First-principles data

## Sr2LaNi9 (R-3m)
r2SCAN results
calculated band gap: 0.0 eV

## NaCuUSe3 (Cmcm)
HSE06 results
calculated band gap: 2.0 eV

## β-MoO3 (P21/c)
HSE06 results
calculated band gap: 3.0 eV
expt.: MoO3 (orthorhombic alpha-MoO3, Pnma): band gap 3.2 eV

## 6H-zinc monoselenide (P63mc)
HSE06 results
calculated band gap: 2.4 eV
expt.: ZnSe (cubic, F-43m): band gap 2.8 eV

## Cu2MgV2O8 (P21/c)
HSE06 results
calculated band gap: 3.4 eV

## Cs2AcNpSe4 (P2/m)
HSE06 results
calculated band gap: 1.9 eV

## BaCaBi4O8 (R3m)
HSE06 results
calculated band gap: 2.1 eV

## C6H16FeN2O6P2 (P-1)
HSE06 results
calculated band gap: 3.4 eV

## La2Ir3CuSi4 (P-4m2)
HSE06 results
calculated band gap: 0.0 eV

## Ca3MnI8 (R-3m)
HSE06 results
calculated band gap: 3.9 eV

## Y6PdBr10 (P-1)
HSE06 results
calculated band gap: 0.7 eV

## Rb4SiTe4 (P42/nmc)
HSE06 results
calculated band gap: 2.5 eV

## sodium trichloride (Pnma)
HSE06 results
calculated band gap: 4.0 eV

## Cu2ZrTe2S (C2/m)
HSE06 results
calculated band gap: 0.8 eV

## CuPd3F9 (Cc)
HSE06 results
calculated band gap: 2.5 eV

## Ba2LaGaSe5 (P-1)
r2SCAN+rVV10 results
calculated band gap: 2.1 eV

## AgGe2AsSe6 (C2/c)
HSE06 results
calculated band gap: 1.5 eV

## SrThN2 (R-3m)
r2SCAN results
calculated band gap: 1.2 eV

## C6H6AgClN4O4 (P-1)
HSE06 results
calculated band gap: 4.7 eV

## Lu2Mn2O7 (Fd-3m)
HSE06 results
calculated band gap: 2.7 eV

## RbTl2HoCl6 (R3)
HSE06 results
remark: 4f levels left out
calculated band gap: 5.2 eV

## Li2PaCl6 (P42/mnm)
HSE06 results
calculated band gap: 3.4 eV

## CuMg30CrO32 (P4/mmm)
HSE06 results
calculated band gap: 3.0 eV

## Mg4Zn3Sb2O12 (C2/c)
HSE06 results
calculated band gap: 3.6 eV

## C18H7F5 (C2/c)
HSE06 results
calculated band gap: 2.5 eV

## TiSn(BO3)2 (R-3)
HSE06 results
calculated band gap: 3.2 eV

## La3Ni3Ru (C2/m)
r2SCAN results
calculated band gap: 0.0 eV

## CePr3Pm2N6 (C2/m)
r2SCAN results
remark: 4f levels left out
calculated band gap: 0.0 eV

## K3Zn(NO3)Cl4 (Pnma)
r2SCAN results
calculated band gap: 4.0 eV

## ZrPd6Au (P4/mmm)
r2SCAN results
calculated band gap: 0.0 eV

## Cs2LiRuBr6 (P-3m1)
HSE06 results
calculated band gap: 2.0 eV

## trigonal lithium potassium sulphate
HSE06 results
calculated band gap: 7.3 eV